DFT results

When YbPt2B(11-20) surface (#180) (8.9 Å thick film) is calculated with GGA-PBEsol, the surface formation energy is 1.85 J/m2.
We ran r²SCAN on a neutral Ti vacancy (3-fold site) in Ti7As2S2 (#44) (33-atom supercell, elemental reference states) and found that its E_form is 2.57 eV.
When a neutral O vacancy in K2LaO6I (#225) (cell size N_atoms = 40) is calculated with r²SCAN, the maximum host-atom displacement Δr_max is 0.198 Å.
When Y4PtCu3 (#25) is calculated with GGA-PBEsol, the volume per atom is 21.0 Å³ per atom.
When the (11-20) surface of CaAg2S2 (P-3m1) (6.2 Å film) is calculated with r²SCAN, the EA is 3.43 eV.
When CaAg2Se2(11-20) surface (#164) (8.6 Å thick film) is calculated with GGA-PBEsol, the surface formation energy is 0.56 J/m2.
In experiments on MgZn2O3 (alloy, P63mc), the band gap is 3.99 eV (film, optical transmission). When MgZn2O3 (Pmn21) is calculated with M08-SO, the calculated largest eigenvalue gap in the neighborhood of the Fermi level is 5.379 eV and the calculated HOMO-LUMO gap is 5.379 eV.
We ran r²SCAN on paramontroseite VO2 and found that its DOS near E_F (about ±0.4 eV) is 0.416 states/eV per atom, its spin polarisation in the vicinity of the Fermi level is 99.93 % and its largest atomic spin magnetic moment is 0.921 μ_B.
When a neutral Sb vacancy (site 3 of 3) in InGa5P3Sb3 (#1) (24-atom supercell, elemental reference states) is calculated with HSE06 (remark: doubtful: it includes the strain energy of another functional's geometry), the E_form is 2.75 eV.
When the (11-20) surface of C40 NbSi2 (P6422) (4.0 Å film) is calculated with SevenNet-0 (machine-learned potential), the surface formation energy is 1.61 J/m2.
We ran PBEsol+DMFT on Mg substituting for Bi in BiInNi2O6 (#146) (1-in-4 replacement) and found that its highest long-lived on-site d-electron moment in the paramagnetic (PM) phase is 1.656 μ_B and its maximum equal-time d-shell moment is 1.787 μ_B.
When TaV3Cr2Co2 (I4mm) is calculated with PET-OMat-S (machine-learned potential), the formation energy per atom is -0.09 eV per atom.
We ran GGA-PBEsol on Sr2SnSb2(100) surface (#127) (16.4 Å thick film) (remark: doubtful) and found that its DOS near E_F (about ±0.2 eV) is 0.309 states/eV per atom.
When Ag2GaAl6 (#12) is calculated with GGA-PBEsol, the formation energy per atom is 0.00 eV per atom.
When the (10-10) surface of Ti3Ni3GeSi2 (P-62m) (21.0 Å film) is calculated with LDA, the E_vac − E_F is 3.69 eV.
When Se substituting for I (next to 2 Ga, 3 K and 1 Na) in K2NaGaI4 (#10) (doped with 6.25% selenium) is calculated with HSE06, the cell spin magnetic moment is 1 μ_B.
When undoped MgGeP2 (sphalerite, F-43m) is measured, the band gap is 2.0 eV. When Mn substituting for Mg in MgGeP2 (I-42d) (1 in 8) is calculated with HSE06, the calculated largest eigenvalue gap in the neighborhood of the Fermi level is 1.876 eV, the calculated HOMO-LUMO gap is 1.876 eV, the cell spin magnetic moment is 5 μ_B and the largest atomic spin magnetic moment is 4.376 μ_B.
We ran HSE12 on Ti2RhC (R-3m) and found that its calculated energy band gap is 0.00 eV.
We ran LDA on a 2D form of TaSe2H (#160) (3-layer stack) (remark: doubtful) and found that its valence band maximum below the vacuum level is 5.62 eV.
We ran GGA-PBEsol on BaSrIn4O8 (#6) and found that its m_e* is 0.31 m_e.
When SrMgH4(010) surface (#36) (13.3 Å thick film) is calculated with r²SCAN, the EA is 1.82 eV.
We ran LAK on AgBi2S3Cl(010) surface (#11) (6.0 Å thick film) and found that its EA is 4.29 eV.
When RbK2PtO4(100) surface (#119) (6.3 Å thick film) is calculated with HSE06, the calculated energy band gap is 0.00 eV.
We ran HISS+SOC on Li substituting for Zn in SrAu3Zn2 (#191) (doped with 25% lithium) (remark: doubtful) and found that its DOS near E_F (about ±0.4 eV) is 0.299 states/eV per atom.
When Ag substituting for Cd (site 3 of 4) in Cd4Zn2SeTe5 (#1) (1-in-8 replacement) is calculated with r²SCAN, the lattice parameter a is 4.379 Å, the lattice constant b is 7.371 Å, the c-axis lattice parameter is 11.89 Å, the average of the 4 shortest interatomic distances from the doping site is 2.791 Å and the ΔV_atom/V_atom is -1.244 %.
We ran AM05 on a (110) slab of Ti3Fe2Pd (~8 Å thick, indexed on the ordered crystal's axes, outermost Fe replaced by Ru) and found that its DOS near E_F (about ±0.2 eV) is 0.881 states/eV per atom.
When a neutral Pd antisite on the Sn site in Pd2AuSn (#123) (cell size N_atoms = 32) is calculated with optPBE-vdW, the DOS near E_F (about ±0.4 eV) is 0.439 states/eV per atom.
We ran r²SCAN on TaNb2Co9 (#166) and found that its B_0 is 264 GPa.
We ran GGA-PBEsol on Re substituting for Mn in WMn4Al (F-43m) (1 in 16) (remark: doubtful) and found that its cell spin magnetic moment is 5.904 μ_B.
When Na substituting for Ti in TiCr2 (#227) (1-in-8 replacement) is calculated with BLYP, the DOS near E_F (about ±0.4 eV) is 1.041 states/eV per atom.
When a neutral S vacancy (5-fold site) in Sn4S5 (I4/m) (36-atom cell) is calculated with r²SCAN, the DOS near E_F (about ±0.4 eV) is 0.107 states/eV per atom.
We ran OFR2 on a neutral La vacancy in LaPtSb (#186) (24-atom supercell, elemental reference states) (remark: doubtful: the cell isn't fully relaxed) and found that its E_form is 4.63 eV.